Calculated properties

## Si2GeSn in Pmma, +1.6% uniaxial strain along [100], other dimensions held
SCAN results
DOS within ~0.2 eV of EF: 0.078 states/eV per atom

## InAuSb2 in P3m1
LDA results
DOS within ~0.2 eV of EF: 0.582 states/eV per atom
Fermi-surface average of vF: 5.965 10⁵ m/s

## Pt2CoPdGe2Si2 in Pm
PBEsol results
DOS within ~0.2 eV of EF: 0.294 states/eV per atom

## orthorhombic TaSnS4 in Cmmm, No. 65, at 3 GPa
r²SCAN results
DOS within ~0.2 eV of EF: 0.251 states/eV per atom

## cubic Fe3AlB in Pm-3m, No. 221
PBE results
DOS within ~0.2 eV of EF: 0.712 states/eV per atom
spin polarisation near the Fermi level: -72.06 %
largest local spin magnetic moment μ_spin: 1.471 Bohr magnetons

## hexagonal SmCo2Al3 in P6/mmm, No. 191, +1.5% biaxial strain in the (0001) plane
PBEsol results
remark: doubtful
DOS within ~0.2 eV of EF: 2.108 states/eV per atom

## tetragonal Pb2FeTaO6 in P4/mmm, No. 123, +1% biaxial strain in the (100) plane
PBE results
DOS within ~0.2 eV of EF: 0.260 states/eV per atom
spin polarisation near the Fermi level: -54.08 %
largest local spin magnetic moment μ_spin: 3.556 Bohr magnetons
total energy per atom referenced to zero strain: 1.962 meV atom⁻¹
half-trace of the in-plane stress tensor (compression negative): 2.628 GPa
experiment: unstrained Pb2FeTaO6 (alloy, R3m): ordered moment = 3.08 μB (for Fe, 10 K, neutron powder diffraction)

## orthorhombic HfSnS4 in Cmmm, No. 65, -1.5% biaxial strain in the (001) plane
WC results
DOS within ~0.2 eV of EF: 0.108 states/eV per atom

## HfZrTaSe6, sheet
PBE results
DOS within ~0.2 eV of EF: 0.305 states/eV per atom

## Co2PdFe in P21/m
PBEsol results
DOS within ~0.2 eV of EF: 1.077 states/eV per atom
spin polarisation near the Fermi level: -69.72 %
largest local spin magnetic moment μ_spin: 2.589 Bohr magnetons

## trigonal W2ZrS6 in P3m1, No. 156, -1.5% biaxial strain in the (0001) plane, other dimensions held
PBE+D3(BJ) results
remark: doubtful
DOS within ~0.2 eV of EF: 0.135 states/eV per atom

## rhombohedral ordered Sn0.5Ge0.5 in R-3m, No. 166, -4.5% biaxial strain in the (11-20) plane, other dimensions held
MS2 results
DOS within ~0.2 eV of EF: 0.162 states/eV per atom
Fermi-surface average of vF: 4.642 10⁵ m/s

## trigonal ordered ReS0.5Se1.5 in P3m1, No. 156
rVV10 results
DOS within ~0.2 eV of EF: 0.719 states/eV per atom

## monoclinic ZrTi2NiSi4 in Pm, No. 6
PBEsol results
DOS within ~0.2 eV of EF: 0.574 states/eV per atom

## orthorhombic ZrVN2 in Imm2, No. 44
revPBE results
DOS within ~0.2 eV of EF: 0.449 states/eV per atom
Fermi-surface average of vF: 1.962 10⁵ m/s
spin polarisation near the Fermi level: -31.04 %
largest local spin magnetic moment μ_spin: 0.561 Bohr magnetons

## orthorhombic IrGe in Pnma, No. 62
r²SCAN results
DOS within ~0.2 eV of EF: 0.510 states/eV per atom

## tetragonal Na2Ti2Sb2O in I4/mmm, No. 139
PBE results
DOS within ~0.2 eV of EF: 0.534 states/eV per atom
spin polarisation near the Fermi level: -15.19 %
largest local spin magnetic moment μ_spin: 0.135 Bohr magnetons

## rhombohedral Co3PdSi4 in R3, No. 146
PBE results
DOS within ~0.2 eV of EF: 0.435 states/eV per atom

## Sr2TiMnO6 in P4/mmm, -1.6% biaxial strain in the (001) plane
PBEsol results
remark: not the ground state; doubtful
DOS within ~0.2 eV of EF: 0.066 states/eV per atom
spin polarisation near the Fermi level: 98.83 %

## tetragonal Fe2Mn in I4/mmm, No. 139
r²SCAN results
DOS within ~0.2 eV of EF: 1.163 states/eV per atom
Fermi-surface average of vF: 2.868 10⁵ m/s
spin polarisation near the Fermi level: 7.79 %
largest local spin magnetic moment μ_spin: 2.632 Bohr magnetons

## cubic ScAg2Cd in Fm-3m, No. 225
revTPSS results
DOS within ~0.2 eV of EF: 0.617 states/eV per atom
Fermi-surface average of vF: 5.273 10⁵ m/s

## orthorhombic TaW2Mo2 in Fmm2, No. 42
r2SCAN+rVV10 results
DOS within ~0.2 eV of EF: 0.428 states/eV per atom

## rhombohedral Al2Se2Te in R3m, No. 160
rev-vdW-DF2 results
DOS within ~0.2 eV of EF: 0.208 states/eV per atom

## SrSnCSe in R3m, at 2 GPa
optB88-vdW results
remark: doubtful
DOS within ~0.2 eV of EF: 0.342 states/eV per atom